DFT results

As measured, SnO (P4/nmm) has a volume of 17.48 Å³/atom (diffraction). According to rev-vdW-DF2, tin monoxide (SnO) (Pmn2_1) has a mean atomic volume of 19.0 Å3/atom.

At the WC level, In2GaAlO6 (P-6m2) (-2.25% biaxial strain in the (0001) plane) (remark: doubtful) shows a hole effective mass mh* harmonically averaged over directions of 2.068 m₀.

According to DFT-PBE, NiCoMo2Si8 (P2/m) (external pressure of 4 GPa) has a mean atomic volume of 14.1 Å3/atom.

According to MACE-MPA-0 (machine-learned potential), ZrSc2BaS4 (C2/m) (+1.5% biaxial strain in (001), no Poisson relaxation) has an E_strained − E_unstrained of 5.660 meV atom⁻¹ and an average in-plane stress (σxx + σyy)/2 (tensile > 0) of 2.614 GPa.

At the rev-vdW-DF2 level, BaPbAsI (Pmm2) (remark: without LO-TO splitting) shows an ω_max(Γ) of 165 cm-1.

According to PW91, Ga6GdNa (P4/mmm) (-1.5% (110) biaxial strain) has a near-Fermi-level density of states (DOS, window half-width ≈ 0.2 eV) of 0.501 states/eV per atom, a spin polarisation of the electronic states near the Fermi level of -6.86 % and a maximum local spin moment of 6.977 μ_B.

At the DFT-PBEsol level, Ti2NbHfO8 (P422) (-0.8% (100) biaxial strain) shows a lattice parameter c of 4.799 Å.

According to MS2, LaYH6O6 (P-6) (+2.4% biaxial strain in the (0001) plane) has a hole effective mass mh* harmonically averaged over directions of 1.086 m₀, an E_strained − E_unstrained of 2.639 meV atom⁻¹ and an average in-plane stress (σxx + σyy)/2 (tensile > 0) of 2.368 GPa.